DFT results

DFT (r2SCAN) gives the tungsten oxide W3O8 (Cmmm) an atomic volume of 11.4 Å³ per atom.
DFT (PBE) predicts that cubic cesium cadmium chloride (Pm-3m) has an atomic volume of 30.2 Å³ per atom. Experimentally, CsCdCl3 (Pm-3m) has a volume of 28.12 Å³/atom (diffraction).
DFT (r2SCAN) gives Co3Ni intermetallic (P63/mmc) an atomic volume of 10.6 Å³ per atom.
DFT (r2SCAN) gives ScNi2Zn intermetallic (Fm-3m) an atomic volume of 13.4 Å³ per atom.
r2SCAN+rVV10 predicts that HgAgSI (Pmc21) has an atomic volume of 29.2 Å³ per atom. In the lab, HgAgSI (Pmma) shows a volume of 29.06 Å³/atom (diffraction).
DFT (r2SCAN) gives the manganese iron selenide Mn6Fe3Se10 (P2) an atomic volume of 25.1 Å³ per atom.
DFT (r2SCAN) predicts that the lanthanum thorium silicide LaThSi2 (Amm2) has an atomic volume of 25.1 Å³ per atom.
HSEsol gives the potassium gold arsenide KAu2As (I41/amd) an atomic volume of 32.2 Å³ per atom.
DFT (r2SCAN) predicts that MnAs (P6/mmm) has an atomic volume of 17.5 Å³ per atom. When MnAs (Pnma) is measured, the volume is 16.73 Å³/atom (diffraction).
DFT (PBE) gives diiron boride (Fddd) an atomic volume of 9.0 Å³ per atom. When Fe2B (I4/mcm) is measured, the volume is 9.24 Å³/atom (diffraction).
r2SCAN+rVV10 predicts that SrSbO2Cl (Cmmm) has an atomic volume of 19.3 Å³ per atom.
DFT (r2SCAN) predicts that V2ScB4C (P63/mmc) (nonmagnetic calculation) has an atomic volume of 8.8 Å³ per atom.
DFT (r2SCAN) gives Co3SiH (I4/mcm) an atomic volume of 8.7 Å³ per atom.
DFT (PBE) gives RbMnF4 (R-3) an atomic volume of 17.8 Å³ per atom. Experimentally, RbMnF4 (P21/c) has a volume of 15.33 Å³/atom (293 K, diffraction).
DFT (r2SCAN) gives CaAg2Zn2 intermetallic (I4/mmm) an atomic volume of 20.1 Å³ per atom.
DFT (PBE) gives sodium hexasulfide (C2/c) an atomic volume of 29.5 Å³ per atom.
DFT (r2SCAN) predicts that KPt2Cd4 intermetallic (P4/mmm) has an atomic volume of 25.0 Å³ per atom.
DFT (r2SCAN) predicts that LiGaSi2O6 (C2) has an atomic volume of 16.6 Å³ per atom. Measurements on LiGaSi2O6 (P21/c) find a volume of 10.08 Å³/atom (250 K, diffraction).
DFT (r2SCAN) gives the sodium technetium palladium arsenide Na3Tc2PdAs3 (P21/m) an atomic volume of 19.4 Å³ per atom.
DFT (r2SCAN) gives WSeBr (F-43m) an atomic volume of 22.4 Å³ per atom.
DFT (r2SCAN) gives Cs2SeF6 (Fm-3m) (nonmagnetic calculation) an atomic volume of 21.0 Å³ per atom.
r2SCAN+rVV10 gives NaBiTi2O6 (P4mm) an atomic volume of 11.6 Å³ per atom.
HSE06+D3 gives Os2OCl8 (P-1) an atomic volume of 23.4 Å³ per atom.
HSEsol predicts that SrCu2S2 (I4/mmm) has an atomic volume of 17.4 Å³ per atom.